Calculations on the (11-20) face of MgCdTe2 (P3m1, no. 156) (film thickness 9.3 Å) with DFT-PBE yield an ionization potential of 5.66 eV.

With DFT (LDA), we obtain for a two-dimensional structure of alpha-lead(II) oxide (number of layers: 2) (remark: doubtful) a hole mass (harmonic mean over directions) of 5.374 m_e.

Calculations on ScAuGe (F-43m) with DFT-r2SCAN yield a mean electron mass of 0.64 electron masses.

With DFT-r2SCAN, we obtain for the (100) face of HfSnO4 (Cmmm, no. 65) (film thickness 13.5 Å) an ionization potential of 7.76 eV.

With vdW-DF2, we obtain for a H_{i}^{×} center in γ-pentaniobium trisilicide (Si-rich case, periodic cell with 32 atoms) (remark: doubtful: it includes the strain energy of another functional's geometry) a defect formation energy of -0.53 eV.

With DFT (LDA), we obtain for the (010) face of CoNiAlAs (Pmc21, no. 26) (film thickness 17.1 Å) a mean distance to the nearest neighbour of 2.294 Å, a distance between the film's outermost nuclei of 15.88 Å and a shortest distance between two atoms of 2.229 Å.

With MACE-MPA-0 (machine-learned potential), we obtain for a Sb_{P}^{×} center in In3PSb2 (P3m1, no. 156) (24-atom simulation cell, with respect to the elemental phases) a defect formation energy of 0.03 eV.

Calculations on Sn2SSe3 (Pm, no. 6) with rev-vdW-DF2 yield a calculated band gap of 0.49 eV.

Calculations on the (010) face of MgCd2ZnS4 (Cm, no. 8) (film thickness 10.0 Å) with PBEsol+D3 yield an ionization potential of 6.19 eV.

Calculations on the (110) face of CsTlClI (P4mm, no. 99) (film thickness 10.3 Å) with PET-OMat-S+D3(BJ) (machine-learned potential) yield a surface energy of 0.14 J/m².

With DFT-r2SCAN, we obtain for the (110) face of zinc blende SiGe (slab thickness 3.9 Å, H-passivated) a surface energy relative to the bulk and H2 molecules of 0.230 J/m².

With LAK, we obtain for the (11-20) face of Cd5S2SeTe2 (R3m, no. 160) (film thickness 4.3 Å) (remark: doubtful: it includes the strain energy of another functional's geometry) a surface energy of 0.26 J/m².

With DFT-PBEsol, we obtain for a Cl_{O} center (next to 2 Ta) in TaNbO5 (Pm, no. 6) (1 in every 20 substituted) a substitution energy of 3.20 eV.

With DFT-r2SCAN, we obtain for θ-Al2Cu (I4/mcm) a lattice constant a of 5.987 Å, a lattice constant c of 4.813 Å, a density of 4.524 g/cm³, a mean distance to the nearest neighbour of 2.504 Å and a shortest distance between two atoms of 2.406 Å. Experimentally, it has a = 6.067, c = 4.877 Å (theta, tetragonal, diffraction) and a density of 4.35 g/cm³.

With MACE-MPA-0 (machine-learned potential), we obtain for CdMnTe2 (P-3m1, no. 164) (remark: not the ground state; without LO-TO splitting) a top optical phonon of 136 cm⁻¹.

Calculations on the (0001) face of beta-tin nitride (film thickness 3.4 Å) with DFT (LDA) (remark: doubtful: it includes the strain energy of another functional's geometry) yield a surface energy of 1.04 J/m².

Calculations on N substituting for S (site 3 of 3) in TaWS3Te (P3m1) (8.33% N) with PBE+D3(BJ) yield a lattice constant a of 3.296 Å, a lattice constant c of 12.37 Å, a mean distance from the doped site to its 3 nearest neighbours of 2.039 Å and a change in volume per atom of -0.870 %.

Calculations on 3C-SiC (F-43m) with DFT-HSE06 yield a calculated smallest direct gap of 5.729 eV. In the lab, it shows a smallest direct gap of 5.8 eV (3C, X5v-X1c critical point transition, assigned with band calculation, reflectivity).

With DFT-PBE, we obtain for a (100)-oriented film of HfTiGeSi3 (around 9 Å in thickness, indices relative to the ordered structure's axes, outermost Ge exchanged for Pd) a density of states within about 0.2 eV of the Fermi level of 0.552 states/eV per atom.

With DFT-PBEsol, we obtain for the (001) surface of FeB-type YNi (Pnma) (5.4 Å film) a density of states within about 0.2 eV of the Fermi level of 0.584 states/eV per atom.

With DFT-HSE06, we obtain for Ba2TiSnO6 (P4/mmm, no. 123) (remark: doubtful: the step to a band edge, which was taken from another method's bands, may not hold here) a calculated band gap of 4.07 eV.

Calculations on a two-dimensional structure of Ga2TeSe (R3m, no. 160) (number of layers: 3) with PBE+D3(BJ) yield a mean electron mass of 0.14 electron masses.

Calculations on Cd4Zn2Te3S3 (C2, no. 5) with DFT-PBEsol yield a hole mass (harmonic mean over directions) of 0.185 m_e, a shear modulus (Hill average) of 18.35 GPa, a Young's modulus (Hill average) of 49.35 GPa, a highest zone-centre vibration of the computed cell of 277.4 cm⁻¹, an energy of mixing from Cd2ZnTe3 and Cd2ZnS3 in the C2 structure of 44.25 meV/atom and a Poisson's ratio (Hill average) of 0.344.

With MACE-MPA-0+D3(BJ) (machine-learned potential), we obtain for the (100) face of GeSiO4 (P-421m, no. 113) (film thickness 6.5 Å) a surface energy of 1.39 J/m².